Calculated properties

With GGA-PBEsol, we obtain for a (111)-cut slab of elemental iron (about 10 Å thick, with Ru for the outermost Fe) (remark: doubtful) a work function Φ of 5.29 eV.
Calculations on orthorhombic AuPtGe₈ (C222) with GGA-PBEsol yield a calculated density of 8.942 g/cm³, a mean NN distance of 2.598 angstrom, a unit cell dimension a of 5.917 angstrom, a unit-cell parameter b of 10.45 angstrom, a unit-cell edge length c of 5.843 angstrom and a mean Ge–neighbor distance (4 nearest neighbors) of 2.627 angstrom.
With HSE06@PBE, we obtain for the (110) surface of thortveitite-type In2Ge2O7 (C2/m) (15.7 Å film) an electron affinity of 5.36 eV.
Calculations on trigonal titania (P3₂21) with SevenNet-l3i5 (machine-learned potential) yield an atomic volume of 20.2 Å^3/atom. In the lab, TiO2 (P42/mnm) shows a volume of 10.38 Å³/atom (diffraction).
With GGA-PBEsol, we obtain for Ga3AsSb2 (P3m1) an E_f of -0.17 eV atom⁻¹.
Calculations on orthorhombic CuLiBr₂ (Pmn2₁) with GLLB-SC yield a theoretical band gap Eg of 3.73 eV.
Calculations on Br(Se) (site 2 of 3) in trigonal ordered In₀.₂₅Ga₀.₇₅Te₀.₂₅Se₀.₇₅ (P3m1) (1 in 12) with PBE+D3(BJ) yield a unit cell dimension a of 3.927 angstrom, a unit-cell edge length c of 16.35 angstrom, an average bond length at the dopant site (3 nearest neighbors) of 2.808 angstrom and a volume change per atom of 0.127 %.
Calculations on Si(P) (site 4 of 4) in rhombohedral ordered In₀.₆Ga₀.₄P₀.₈As₀.₂ (R3m) (8.33% Si) with GGA-PBEsol yield a unit cell dimension a of 4.074 angstrom, a unit-cell edge length c of 49.75 angstrom, an average bond length at the dopant site (4 nearest neighbors) of 2.471 angstrom and a volume change per atom of 0.291 %.
With GGA-PBEsol, we obtain for RhCo (R-3m) a unit cell dimension a of 2.603 angstrom and a unit-cell edge length c of 12.50 angstrom.
Calculations on a β-manganese monoboride(0 0 1) slab (4.1 Å film) with vdW-DF-C09 (remark: doubtful) yield a density of states within about 0.2 eV of the Fermi energy of 0.439 states/eV per atom, a spin polarisation in the vicinity of the Fermi level of 41.51 % and a largest atomic spin magnetic moment of 2.689 μB.
With GGA-PBEsol, we obtain for monoclinic In₂Cd (C2/m) (remark: doubtful) a density of states within about 0.2 eV of the Fermi energy of 0.479 states/eV per atom and an average Fermi velocity of 11.27 10⁵ m/s.
With PET-OMat-S (machine-learned potential), we obtain for K4NaAgCl6 (Cmmm) a bulk modulus of 18 GPa.
Calculations on Te2GeO6 (P21/c) with GGA-PBEsol yield an atomic volume of 14.8 Å^3/atom. In the lab, it shows a volume of 14.81 Å³/atom (293 K, diffraction).
With PET-OMat-S+D3(BJ) (machine-learned potential), we obtain for a rhombohedral ordered Ga₀.₅Al₀.₅P(112̄0) slab (R3m) (3.9 Å film) a surface formation energy of 0.91 J/m².
With LDA, we obtain for a sheet of Si a mean 2D Young's modulus of 71.64 N/m.
With r²SCAN+SOC, we obtain for rhombohedral Ga₂SbBi (R3m) (remark: doubtful) a density of states within about 0.4 eV of the Fermi energy of 0.075 states/eV per atom.
Calculations on a two-dimensional crystal of monoclinic ordered Sn₀.₅Ge₀.₅S₂ (P2/m) (1 layer) with HSE06@PBE yield an ionization energy of 7.06 eV.
With GGA-PBE, we obtain for Cu(Al)⁰ (next to 12 Al) in orthorhombic Al₇Cu (Cmmm) (32-atom cell) a density of states within about 0.4 eV of the Fermi energy of 0.385 states/eV per atom.
With GGA-PBE, we obtain for a rhombohedral ordered Cd₀.₅Hg₀.₅S(112̄0) slab (R3m) (8.4 Å film) an ionization energy of 5.82 eV.
With GGA-PBEsol, we obtain for triclinic ordered Sb₂Se₁.₅Te₁.₅ (P1̄) a unit cell dimension a of 4.147 angstrom, a unit-cell parameter b of 7.187 angstrom and a unit-cell edge length c of 9.960 angstrom.
With rev-vdW-DF2, we obtain for a two-dimensional crystal of monoclinic ordered In₀.₅Ga₀.₅Se₀.₅Te₀.₅ (Cm) (3 layers) (remark: doubtful) an ionization energy of 5.34 eV.
Calculations on orthorhombic Cs₃OCl (Pnma) with GGA-PBE yield an atomic volume of 36.8 Å^3/atom. Experimentally, it has a volume of 34.30 Å³/atom (diffraction).
Calculations on rhombohedral ordered Sc₀.₅In₀.₅N (R3̄m) with WC yield a theoretical largest gap near EF of 1.779 eV and a theoretical HOMO-LUMO gap of 1.779 eV.
Calculations on Te(Mo)⁰ in trigonal MoSTe (P3̄m1) (under +3% of biaxial strain in the (0001) plane (on the ordered crystal's own axes), 24-atom cell) with AM05 yield a theoretical HOMO-LUMO gap of 0.000 eV.
With r²SCAN, we obtain for a monoclinic tungsten diarsenide(1 0 0) slab (C2/m) (4.0 Å film) a work function Φ of 4.59 eV.
With GGA-PBE, we obtain for HfTa5N6 (C2/m) an E_f of -1.00 eV atom⁻¹.
Calculations on AuTlSe2 (I-4m2) with PET-MAD-S 1.6 (machine-learned potential) yield an E_f of 0.01 eV atom⁻¹.
With BLYP, we obtain for monoclinic ordered MoS₁.₂₅Se₀.₇₅ (Pm) (remark: doubtful: it includes the strain energy of another functional's geometry) an E_f of -0.69 eV atom⁻¹.
Calculations on a two-dimensional crystal of monoclinic ZnCd₂Cl₆ (C2/m) (2 layers) with PET-OMat-S+D3(BJ) (machine-learned potential) yield a cleavage energy of 0.20 J/m².
Calculations on TaTe2 (P63/mmc) with PBE+D3(BJ) yield a density of states within about 0.2 eV of the Fermi energy of 0.750 states/eV per atom.
With GGA-PBEsol, we obtain for a neutral N vacancy in Ba2N (R-3m) (36-atom cell, Ba-rich) an E_form of 0.52 eV.
With GGA-PBE, we obtain for Ta(Sn) in rhombohedral zinc tin trioxide (R3c) (1 in 8) a unit cell dimension a of 5.361 angstrom, a unit-cell edge length c of 14.29 angstrom, an average bond length at the dopant site (6 nearest neighbors) of 2.025 angstrom and a volume change per atom of 0.930 %.